Crystal; Space group; System; Method; Remark; Result; observed
In3Al3PAs5; Pm; substitutional silicon on the aluminum site (next to 3 As and 1 P), 1 in 6; DFT-PBEsol; -; substitution energy E_sub 1.6 eV; -
K2AlF6; P-3m1; (11-20) facet, 11.2 Å film; DFT-PBEsol; -; surface energy 0.3 J/m²; -
BeZn3Se4; R3m; (11-20) facet, 3.9 Å film; HISS; -; calculated bandgap energy 4.1 eV; -
Zr3InN2; P63/mmc; substitutional boron on the nitrogen site, 1 in 12; DFT (LDA); -; DOS near EF (about ±0.4 eV) 0.462 states/eV per atom; -
TiVMo2Pd2; Imma; -; DFT-r2SCAN; -; "DOS near EF (about ±0.4 eV) 0.633 states/eV per atom; excess enthalpy over a mechanical mixture of P4/nmm VMoPd and P4/nmm TiMoPd -9.406 meV atom⁻¹"; -
Ba2TaS2Se2; I4/mmm; (1 0 0) facet, 11.9 Å film; HSEsol; -; WF 3.3 eV; -
potassium dichloroiodate(I); P63/mmc; -; DFT-PBEsol; -; average volume per atom 41 A^3/atom; KICl2 (P21/c): volume 33.47 Å³/atom (diffraction)
HfO2; C2/m; (100) surface, 5.2 Å film; DFT-PBEsol; -; electron affinity (EA) 3.1 eV; HfO2 (phase not stated): electron affinity 2.7 eV
Ta2W3; R-3m; (0001) facet, 13.9 Å film; r2SCAN+SOC; -; DOS near EF (about ±0.2 eV) 0.738 states/eV per atom; -
Ba2Ca2SbBiS; I4mm; -; DFT-r2SCAN; -; electron effective mass m* 0.24 m_e; -
HfSn2S6; -; Bi substituting for Sn in a sheet, 1 in 8; DFT-HSE06; doubtful; total spin magnetic moment of the cell 1 μ_B; -
B5N3As2; Cm; substitutional tellurium on the arsenic site (site 1 of 2), 1 in 6; DFT-HSE06; doubtful: it includes the strain energy of another functional's geometry; substitution energy E_sub 4.7 eV; -
ZrTiNb2N4; P3m1; substitutional oxygen on the nitrogen site (next to 3 Nb and 3 Ti), 1 in 16; DFT-PBEsol; -; DOS near EF (about ±0.4 eV) 0.309 states/eV per atom; -
PtTe; P63/mmc; -; DFT-PBEsol; -; average volume per atom 21 A^3/atom; volume 19.93 Å³/atom (diffraction)
Cd2Hg3Te5; Cm; neutral Cd vacancy, 30-atom cell; DFT-r2SCAN; -; "calculated largest gap near EF 0.343 eV; calculated HOMO-LUMO gap 0.000 eV"; -
AgSb3; R-3m; -; DFT-r2SCAN; -; E_f 0.1 eV per atom; -
K2Cu3Se4O12; P-1; substitutional phosphorus on the oxygen site (site 5 of 6), 1 in 24; r2SCAN+D3(BJ); -; "calculated largest gap near EF 1.525 eV; calculated HOMO-LUMO gap 0.651 eV"; -
Nb2TiMoC4; I-4m2; -; SOGGA; -; DOS near EF (about ±0.2 eV) 0.408 states/eV per atom; -
Al2BP2As; P3m1; (11-20) facet, 5.5 Å film; DFT (LDA); -; WF 5.2 eV; -
Zr5RhZn4; P4/mmm; (110) surface, 7.0 Å film; DFT-HSE06; -; WF 4.2 eV; -
CaBi2O4; C2/m; (0 0 1) facet, 12.2 Å film; MACE-MPA-0+D3(BJ) (machine-learned potential); -; surface energy 0.4 J/m²; -
niobium(II) sulfide; P-3m1; substitutional tin on the niobium site, 1 in 18; DFT-r2SCAN; -; substitution energy E_sub 3.2 eV; -
Ba2CaIn2Sb4; C2/m; (010) surface, 5.1 Å film; DFT-PBEsol; doubtful; DOS near EF (about ±0.2 eV) 0.373 states/eV per atom; -
BaPb2Sc4O9; R-3m; -; MACE-MPA-0+D3(BJ) (machine-learned potential); -; E_f -3.0 eV per atom; -